Computed values

Calculations on tetragonal HfTaIn₄ (space group P4/mmm, tetragonal) with rev-vdW-DF2 yield a compression modulus of 86 GPa.

Calculations on trigonal Ba₃SrTaNbS₉ (space group P3m1, trigonal) with HSE06 hybrid DFT yield a ρ_calc of 4.306 g/cm^3, a mean nearest-neighbour distance of 2.584 Å, a lattice parameter a of 6.958 Å, a c lattice constant of 9.770 Å and an average distance from the S site to its first coordination shell of 2.460 Å.

Calculations on SrLa2TiO6 (space group R-3) with SevenNet-l3i5 (machine-learned potential) yield a G_VRH of 44.95 GPa, a Hill-averaged Young's modulus of 114.9 GPa, a second-order elastic constant C11 of 186.6 GPa, a second-order elastic constant C12 of 72.52 GPa, a second-order elastic constant C13 of 31.23 GPa and a second-order elastic constant C33 of 148.0 GPa.

With r2SCAN meta-GGA, we obtain for trigonal Ga₂AlAs₃ (space group P3m1, trigonal) (+3.6% biaxial strain in (0001), no Poisson relaxation) an energy difference ΔE with respect to the unstrained lattice of 31.58 meV/atom and a ⟨σ_∥⟩ (tension positive) of 5.669 GPa.

Calculations on monoclinic AgCuC₂ (space group C2/m, monoclinic) (constrained to the AgCuO₂ lattice) with GGA-PBEsol yield an electronic density of states near the Fermi level (within about 0.2 eV) of 0.251 states/eV per atom, a Fermi velocity averaged over the Fermi surface of 3.759 10⁵ m/s, an intraband plasma frequency ω_p (isotropic average) of 3.270 eV and a (ρλ)_avg over directions of 22.56 10⁻¹⁶ Ω m².

With mBEEF, we obtain for triclinic RuAs₄ (space group P1̄, triclinic) a hole effective mass (harmonic mean over directions) of 0.487 m₀.

With SevenNet-0 (machine-learned potential), we obtain for orthorhombic Mg₂CdNi₃Zn₂ (space group Immm, orthorhombic) a G_VRH of 22.08 GPa, a Hill-averaged Young's modulus of 61.74 GPa, a Poisson's ratio (Voigt–Reuss–Hill average) of 0.398, a longitudinal acoustic velocity (polycrystalline average) of 4.386 km/s, a S-wave velocity of the polycrystalline material of 1.804 km/s and a Debye temperature Θ_D from the average sound velocity of 250.3 K.

Calculations on tetragonal Mn₂NiAl₃ (space group P4/mmm, tetragonal) with HSE06 hybrid DFT (remark: doubtful; without LO-TO splitting) yield a highest phonon wavenumber at q = 0 (without LO–TO splitting) of 312 cm^-1.

Calculations on Na2K3Br5 (space group C2/m) (on the lattice of Na2Tl3Br5) with GW (G0W0 from r²SCAN) yield a calculated bandgap energy of 6.85 eV.

With OFR2, we obtain for orthorhombic TiMo₂Pt (space group Ama2, orthorhombic) (remark: doubtful: it includes the strain energy of another functional's geometry) a heat of formation of -0.37 eV atom⁻¹.

Calculations on Li2AgAsS4 (space group I-42m) (+1.5% biaxial strain in the (100) plane) with GGA-PBEsol (remark: without LO-TO splitting) yield a highest phonon wavenumber at q = 0 (without LO–TO splitting) of 394 cm^-1.

Calculations on monoclinic ordered Si₂.₅Ge₁.₅C (space group Cm, monoclinic) with optB86b-vdW (remark: doubtful: it includes the strain energy of another functional's geometry) yield a heat of formation of 0.17 eV atom⁻¹.

With HSE06 hybrid DFT, we obtain for cubic Ca₃Zn (space group Pm3̄m, cubic) (remark: doubtful) a Fermi velocity averaged over the Fermi surface of 4.324 10⁵ m/s.

With GGA-PBEsol, we obtain for monoclinic AlYO₃ (space group P2₁/m, monoclinic) a mean atomic volume of 13.6 Å^3/atom. When AlYO3 (P63/mmc) is measured, the volume is 12.34 Å³/atom (diffraction).

With mBJ, we obtain for CdHg3Se2Te2 (space group Cmm2) a hole effective mass (harmonic mean over directions) of 0.107 m₀.

Calculations on trigonal BaCa₂Br₆ (space group P3̄1m, trigonal) with PET-OMat-S (machine-learned potential) yield a G_VRH of 7.01 GPa, a Hill-averaged Young's modulus of 18.77 GPa, a second-order elastic constant C11 of 31.03 GPa, a second-order elastic constant C12 of 17.23 GPa, a second-order elastic constant C13 of 15.13 GPa and a second-order elastic constant C33 of 21.46 GPa.

Calculations on MgCN2 (space group R-3m) (-3% uniaxial strain along [11-20], other dimensions held) with HSE06 hybrid DFT yield a calculated minimum vertical band gap of 5.988 eV.

With r2SCAN meta-GGA, we obtain for orthorhombic IrGe₂ (space group Pnnm, orthorhombic) an electronic density of states near the Fermi level (within about 0.2 eV) of 0.393 states/eV per atom, an intraband plasma frequency ω_p (isotropic average) of 5.044 eV and a (ρλ)_avg over directions of 13.26 10⁻¹⁶ Ω m².

With r2SCAN meta-GGA, we obtain for tetragonal Sr₃Al₂O₆ (space group I4/mmm, tetragonal) a mean atomic volume of 12.9 Å^3/atom.

With HSE06 hybrid DFT, we obtain for trigonal Zr₂N (space group P3̄m1, trigonal) a calculated bandgap energy of 0.00 eV.

Calculations on tetragonal ordered W₀.₅Mo₀.₅Pt₂ (space group P4/mmm, tetragonal) (under uniaxial strain of +2.4% in the [001] direction) with TPSS (remark: doubtful) yield an energy difference ΔE with respect to the unstrained lattice of 8.293 meV/atom.

With MS0, we obtain for rhombohedral CaNbP₂ (space group R3̄m, rhombohedral) an electronic density of states near the Fermi level (within about 0.2 eV) of 0.543 states/eV per atom and a Fermi velocity averaged over the Fermi surface of 3.970 10⁵ m/s.

Calculations on orthorhombic TaMo₅ (space group Cmmm, orthorhombic) (at 5 GPa) with r2SCAN meta-GGA yield a longest Mo–neighbour distance in the first coordination sphere of 2.745 Å and a ΔV/V_0 of -1.819 %.

Calculations on Mg4S2SeTe (space group Amm2) with SevenNet-0+D3(BJ) (machine-learned potential) yield a mean atomic volume of 25.5 Å^3/atom.

With SCAN+rVV10, we obtain for orthorhombic ordered Sn₀.₁₂₅Si₀.₈₇₅ (space group Cmm2, orthorhombic) a mean atomic volume of 22.6 Å^3/atom.

Calculations on Sn3Pb5O12 (space group P1) (+1% biaxial strain in the (001) plane, other dimensions held) with HSE06 hybrid DFT yield a calculated bandgap energy of 1.65 eV.

With GGA-PBEsol, we obtain for rhombohedral MgGeN₂ (space group R3̄m, rhombohedral) (-3% biaxial strain in (101̄0), no Poisson relaxation) an energy difference ΔE with respect to the unstrained lattice of 29.13 meV/atom and a ⟨σ_∥⟩ (tension positive) of -17.54 GPa.

Calculations on orthorhombic TaPd₂ (space group Immm, orthorhombic) (-2.25% biaxial strain in (100), no Poisson relaxation) with HSE06 hybrid DFT yield a calculated bandgap energy of 0.00 eV.

Calculations on monoclinic Ca₆S₅Se (space group C2/m, monoclinic) (at 8 GPa) with r2SCAN meta-GGA yield a lattice parameter a of 6.779 Å, a b-axis length of 11.74 Å, a c lattice constant of 6.778 Å, a ρ_calc of 3.133 g/cm^3, a mean nearest-neighbour distance of 2.742 Å and a shortest Se–neighbor distance in the first coordination shell of 2.811 Å.

Calculations on monoclinic VNi (space group P2₁/m, monoclinic) (under uniaxial strain of +0.8% in the [010] direction) with GGA-PBEsol yield a lowest ω_opt(Γ) (< 0 if imaginary) of 128.1 cm^-1.

Calculations on ZrSi4C5 (space group I-4) (on the lattice of TiSi4C5) with r2SCAN meta-GGA yield a calculated bandgap energy of 2.12 eV.

With HSE06 hybrid DFT, we obtain for SrIrGe2 (space group R-3m) (+0.75% biaxial strain in the (0001) plane) (remark: without LO-TO splitting) a highest phonon wavenumber at q = 0 (without LO–TO splitting) of 196 cm^-1.